DFT results

## Zr$_2$CoGa in P2$_1$/m, no. 11
PET-OMat-S (machine-learned potential) results
remark: doubtful: it relaxed to a cell whose proportions differ from the given one's by over 8%
lowest optical phonon at the zone centre (negative if imaginary): 85.59 cm⁻¹

## TaNi$_5$ in Cmmm, no. 65, substitutional hafnium on the tantalum site (HfTa), 1-in-6 replacement
r²SCAN+SOC results
density of states within about 0.4 eV of the Fermi level: 0.905 states/eV per atom

## NbAu$_4$(101) surface in I4/mmm, no. 139, 5.7 Å thick layer
DFT-r2SCAN results
density of states within about 0.2 eV of the Fermi level: 0.418 states/eV per atom

## Ag$_3$InGa$_3$(0001) surface in P6$_3$/mmc, no. 194, 11.9 Å thick layer
PET-OMat-S (machine-learned potential) results
surface energy: 0.43 J/m²

## Mg$_2$BiN in R$\bar{3}$m, no. 166, neutral bismuth self-interstitial (Bi$_\text{i}$), 28-atom supercell
WC results
density of states within about 0.4 eV of the Fermi level: 0.123 states/eV per atom

## Cd$_5$Zn$_3$S$_7$Se in P3m1, no. 156, substitutional phosphorus on the sulfur site (PS) (site 5 of 7), 1-in-21 replacement
DFT (LDA) results
remark: doubtful: it includes the strain energy of another functional's geometry
substitution energy: 2.38 eV

## AuCu$_6$In in P$\bar{6}$m2, no. 187, neutral copper vacancy (VCu) (site 1 of 2), 24-atom supercell
AM05 results
density of states within about 0.4 eV of the Fermi level: 0.288 states/eV per atom

## corundum-type In$_2$O$_3$ in R$\bar{3}$c, no. 167, substitutional gold on the indium site (AuIn), 6.25% Au doping
DFT (LDA) results
remark: doubtful: the k-mesh, or the interpolation on it, may be too coarse
net spin moment of the cell: 1.925 μB
largest spin moment on one atom: 0.790 μB

## MnAl$_6$Si$_2$(10$\bar{1}$0) surface in P$\bar{6}$2m, no. 189, 11.8 Å thick layer
HSE12s results
remark: doubtful: it includes the strain energy of another functional's geometry
surface energy: 0.94 J/m²

## Mg$_5$Pd$_4$In$_4$ in I4/m, no. 87
SevenNet-0 (machine-learned potential) results
lowest optical phonon at the zone centre (negative if imaginary): 31.41 cm⁻¹

## SrCuMnSe$_3$ in P2$_1$/m, no. 11
HSEsol results
largest spin moment on one atom: 4.306 μB

## Nb$_3$Cr in Fm$\bar{3}$m, no. 225, neutral chromium vacancy (VCr), 32-atom host supercell, Nb-rich regime
LAK results
remark: doubtful: it includes the strain energy of another functional's geometry
defect formation energy: 3.13 eV

## stannite-type Cu$_2$HgSiTe$_4$, substitutional manganese on the silicon site (MnSi), 1-in-4 replacement
r²SCAN+rVV10 results
remark: doubtful: the moment doesn't fit the electron count, so bands are partly filled on this k-mesh
net spin moment of the cell: 3.222 μB
largest spin moment on one atom: 4.177 μB

## InGa2P2Sb in Imm2, (010) surface, 6.2 Å film
DFT (LDA) results
remark: doubtful: it includes the strain energy of another functional's geometry
surface energy: 0.77 J/m²

## Nb3WMo2 in Imma, (001) surface, 6.8 Å film
DFT-HSE06 results
calculated band gap: 0.00 eV

## rhombohedral Sb$_2$Te$_3$
r²SCAN+rVV10 results
lattice constant a: 4.286 Å
lattice constant c: 30.92 Å
experiment: a = 4.269, c = 30.465 Å (295 K, synchrotron powder diffraction)

## AgGaTe$_2$ in R3m, no. 160, neutral tellurium vacancy (VTe) (next to 1 Ag and 3 Ga), 28-atom supercell
MVS results
density of states within about 0.4 eV of the Fermi level: 0.412 states/eV per atom

## HfPt2S6 in R-3, sheet, 1 layer
vdW-DF3-opt1 results
hole mass (harmonic mean over directions): 2.599 m_e

## BaPd$_5$Ga$_2$ in Immm, no. 71
PET-OMat-S (machine-learned potential) results
bulk modulus: 88 GPa

## Sc5ZrRh4 in P4/mmm, Y substituting for Sc (site 1 of 3), 1 in 20
DFT-r2SCAN results
density of states within about 0.4 eV of the Fermi level: 0.637 states/eV per atom

## Zr2PdAl in P4/mmm, (110) surface, 10.6 Å film
DFT (LDA) results
density of states within about 0.2 eV of the Fermi level: 0.840 states/eV per atom

## Cs$_3$TeO$_4$F in P$\bar{4}$3m, no. 215, substitutional sulfur on the oxygen site (SO), 1-in-16 replacement
GW (G₀W₀@r²SCAN) results
calculated widest gap near the Fermi level: 6.175 eV
calculated gap between filled and empty levels: 6.175 eV

## Ga$_4$SnSb$_2$Te in I$\bar{4}$2m, no. 121, substitutional aluminum on the gallium site (AlGa), 1-in-16 replacement
DFT-HSE06 results
calculated widest gap near the Fermi level: 0.742 eV
calculated gap between filled and empty levels: 0.742 eV

## Ba4SrCa3Te8 in R-3m
r²SCAN+rVV10 results
remark: doubtful: the result may have an error that comes from the set-up or the analysis
mean electron mass: 0.38 electron masses

## Pt$_6$Ni$_5$P in Immm, no. 71
DFT-r2SCAN results
volume: 13.2 Å³ per atom

## Al$_4$TiGeO$_{10}$ in Amm2, no. 38, substitutional nitrogen on the oxygen site (NO) (next to 2 Al and 1 Ti), 1-in-30 replacement
DFT-HSE06 results
lattice constant a: 9.561 Å
lattice constant b: 3.584 Å
lattice constant c: 9.342 Å
mean distance from the doped site to its 3 nearest neighbours: 1.991 Å
change in volume per atom: 0.460 %

## K$_2$TeCl$_4$I$_2$ in I4/mmm, no. 139
TASK results
median energy of the optical transitions: 5.486 eV

## VNi(100) surface in P4/nmm, no. 129, 8.8 Å thick layer
DFT-HSE06 results
work function: 3.90 eV

## TiV$_2$Ir in Ama2, no. 40
DFT-PBEsol results
remark: without LO-TO splitting
top optical phonon: 366 cm⁻¹

## In$_4$Ga$_3$Te$_6$Se in P$\bar{1}$, no. 2
DFT-r2SCAN results
density of states within about 0.4 eV of the Fermi level: 0.430 states/eV per atom

## Ca$_2$PbBr$_6$(10$\bar{1}$0) surface in P$\bar{3}$1m, no. 162, 6.3 Å thick layer
DFT-PBEsol results
electron affinity: 2.67 eV

## ZrFeSb in P6$_3$mc, no. 186
PET-OMat-S (machine-learned potential) results
shear modulus (Hill average): 59.80 GPa
Young's modulus (Hill average): 154.1 GPa
elastic constant C11: 217.9 GPa
elastic constant C12: 102.9 GPa
elastic constant C13: 79.86 GPa
elastic constant C33: 154.8 GPa